Calculated properties

At the r2SCAN+D3(BJ) level, ZrSnPt3Se10 [P3m1] (at 1.5 GPa) shows a cell length a of 3.743 Å, a cell length c of 27.10 Å, a density of 8.004 g/cm³, an avg. NN distance rNN of 2.578 Å, a shortest Sn–neighbor distance in the first coordination shell of 2.681 Å and a longest Sn–neighbour distance in the first coordination sphere of 2.690 Å.

At the r2SCAN+D3(BJ) level, Se [C2/m] (at 4 GPa) shows a cell length a of 11.37 Å, a unit-cell parameter b of 6.803 Å, a cell length c of 5.288 Å, a density of 5.535 g/cm³, an avg. NN distance rNN of 2.150 Å and a shortest Se–neighbor distance in the first coordination shell of 2.150 Å. In experiments on Se (phase not stated) at ambient pressure, the density is 4.79 g/cm³ (given as specific gravity).

According to r2SCAN, ordered Sc0.5Al0.5N [P3m1] (at 2.5 GPa) has a cell length a of 3.311 Å, a cell length c of 5.147 Å, a density of 3.396 g/cm³, an avg. NN distance rNN of 1.931 Å, a shortest Al–neighbor distance in the first coordination shell of 1.867 Å and a longest Al–neighbour distance in the first coordination sphere of 1.972 Å.

At the HSE06 level, CaZnTeO5 [C2/c] shows a cell length a of 6.803 Å, a unit-cell parameter b of 9.203 Å, a cell length c of 7.455 Å, a density of 4.949 g/cm³, an avg. NN distance rNN of 1.968 Å and an angle between the a and c axes of the conventional cell of 115.8 deg.

At the r2SCAN level, AlB2N3 [Imm2] (-0.5% uniaxial strain along [010]) shows a cell length a of 2.724 Å, a unit-cell parameter b of 8.135 Å, a cell length c of 3.923 Å, a density of 3.463 g/cm³, an avg. NN distance rNN of 1.612 Å and a shortest Al–neighbor distance in the first coordination shell of 1.818 Å.

At the r2SCAN level, AgGaI4 [I-4] (at 3 GPa) shows a cell length a of 6.018 Å, a cell length c of 11.33 Å, a density of 5.546 g/cm³, an avg. NN distance rNN of 2.586 Å and an average nearest-neighbor distance at the 4-coordinate Ga site of 2.551 Å.

According to HSE06+D3, AuC2N3 [Cmcm] (+2.4% biaxial strain in the (001) plane) has a cell length a of 3.636 Å, a unit-cell parameter b of 6.324 Å, a cell length c of 16.56 Å, a density of 4.588 g/cm³, an avg. NN distance rNN of 1.312 Å and a shortest Au–neighbor distance in the first coordination shell of 1.952 Å.

At the r2SCAN level, zinc orthosilicate-III (-1% biaxial strain in the (010) plane) shows a cell length a of 10.18 Å, a unit-cell parameter b of 6.719 Å, a cell length c of 5.014 Å, a density of 4.318 g/cm³, an avg. NN distance rNN of 1.721 Å and a shortest O–neighbor distance in the first coordination shell of 1.626 Å. Experimentally, Zn2SiO4 (Pnma) has a = 10.29, b = 6.671, c = 5.069 Å (synchrotron powder XRD, on the paper's own axes). Experimentally, unstrained Zn2SiO4 (willemite, R-3) has a density of 4 g/cm³ (specific gravity of mineral).

According to HSE06, Ra2ZrSnO6 [Fm-3m] has a cell length a of 8.390 Å, a density of 8.524 g/cm³, an avg. NN distance rNN of 2.266 Å and an average nearest-neighbor distance around Ra (CN = 12) of 2.966 Å.

At the PBEsol level, La2Zn2Al4SiGe [Amm2] shows a cell length a of 5.953 Å, a unit-cell parameter b of 5.957 Å, a cell length c of 10.83 Å, a density of 5.338 g/cm³ and an avg. NN distance rNN of 2.622 Å.

At the r2SCAN level, Ga2AlNAs2 [Cm] shows a cell length a of 6.519 Å, a unit-cell parameter b of 3.748 Å, a cell length c of 9.262 Å, a density of 4.848 g/cm³, an avg. NN distance rNN of 2.202 Å and an average nearest-neighbor distance around Al (CN = 4) of 2.383 Å.

At the r2SCAN+rVV10 level, GST-124 [R3m] (-2% biaxial strain in the (0001) plane) shows a cell length a of 4.138 Å, a cell length c of 43.55 Å, a density of 6.375 g/cm³, an avg. NN distance rNN of 2.942 Å, a shortest Sb–neighbor distance in the first coordination shell of 2.962 Å and a longest Sb–neighbour distance in the first coordination sphere of 3.158 Å. When unstrained GeSb2Te4 (stable, layered, R-3m) is measured, the density is 6.467 g/cm³ (calculated from lattice parameters).

According to r2SCAN, La2Ge2Se [R-3m] has a cell length a of 4.356 Å, a cell length c of 23.81 Å, a density of 6.392 g/cm³, an avg. NN distance rNN of 2.900 Å, a shortest Se–neighbor distance in the first coordination shell of 3.147 Å and a longest Se–neighbour distance in the first coordination sphere of 3.147 Å.

According to r2SCAN+D3(BJ), Janus SnSSe [P3m1] (+2% uniaxial strain along [11-20]) has a cell length a of 3.748 Å, a cell length c of 6.046 Å, a density of 5.125 g/cm³, an avg. NN distance rNN of 2.614 Å, a shortest Sn–neighbor distance in the first coordination shell of 2.584 Å and a longest Sn–neighbour distance in the first coordination sphere of 2.699 Å.

According to r2SCAN, MgCdInBi [Pmmm] (-1.6% uniaxial strain along [001]) has a cell length a of 4.346 Å, a unit-cell parameter b of 4.475 Å, a cell length c of 5.198 Å, a density of 7.564 g/cm³, an avg. NN distance rNN of 3.119 Å and a shortest Cd–neighbor distance in the first coordination shell of 3.119 Å.

According to r2SCAN, Mg3Zn3GeO8 [C2/m] has a cell length a of 8.436 Å, a unit-cell parameter b of 8.451 Å, a cell length c of 5.965 Å, a density of 5.181 g/cm³, an avg. NN distance rNN of 2.012 Å and an angle between the a and c axes of the conventional cell of 134.9 deg.

According to PBEsol, Ga3AlAs2Sb2 [P3m1] has a cell length a of 4.157 Å, a cell length c of 13.68 Å, a density of 5.107 g/cm³, an avg. NN distance rNN of 2.519 Å, a shortest Sb–neighbor distance in the first coordination shell of 2.588 Å and a longest Sb–neighbour distance in the first coordination sphere of 2.656 Å.

According to HSE06, BaSrCa2Sb2O [I4mm] (-2.4% biaxial strain in the (001) plane) has a cell length a of 4.721 Å, a cell length c of 17.82 Å, a density of 4.721 g/cm³, an avg. NN distance rNN of 2.801 Å, a shortest Ca–neighbor distance in the first coordination shell of 2.368 Å and a longest Ca–neighbour distance in the first coordination sphere of 2.368 Å.

According to r2SCAN, indium(II) oxide [I4/mmm] (-1% biaxial strain in the (001) plane) has a cell length a of 3.884 Å, a cell length c of 9.577 Å, a density of 6.015 g/cm³, an avg. NN distance rNN of 2.189 Å, a shortest O–neighbor distance in the first coordination shell of 2.189 Å and a longest O–neighbour distance in the first coordination sphere of 2.189 Å.

According to r2SCAN, Zn2GaAl [C2/m] (at 4 GPa) has a cell length a of 9.156 Å, a unit-cell parameter b of 2.768 Å, a cell length c of 4.747 Å, a density of 6.372 g/cm³, an avg. NN distance rNN of 2.729 Å and a shortest Al–neighbor distance in the first coordination shell of 2.740 Å.

According to r2SCAN, VRuCoSi3 [R3m] (+2% biaxial strain in the (0001) plane) has a cell length a of 3.903 Å.

According to r2SCAN, Nb8Pd [I4/mmm] has a cell length a of 9.736 Å, a cell length c of 3.356 Å, a density of 8.870 g/cm³ and an avg. NN distance rNN of 2.830 Å.

At the PBEsol level, copper indium disulfide [R3m] shows a cell length a of 3.883 Å, a cell length c of 19.05 Å, a density of 4.855 g/cm³ and an avg. NN distance rNN of 2.328 Å. In experiments on CuInS2 (chalcopyrite, I-42d), the density is 4.75 g/cm³.

According to HSE06, BaSr2CaSe4 [P2/m] has a cell length a of 7.707 Å, a unit-cell parameter b of 4.450 Å, a cell length c of 7.713 Å, a density of 4.450 g/cm³, an avg. NN distance rNN of 3.119 Å and an angle between the a and c axes of the conventional cell of 109.4 deg.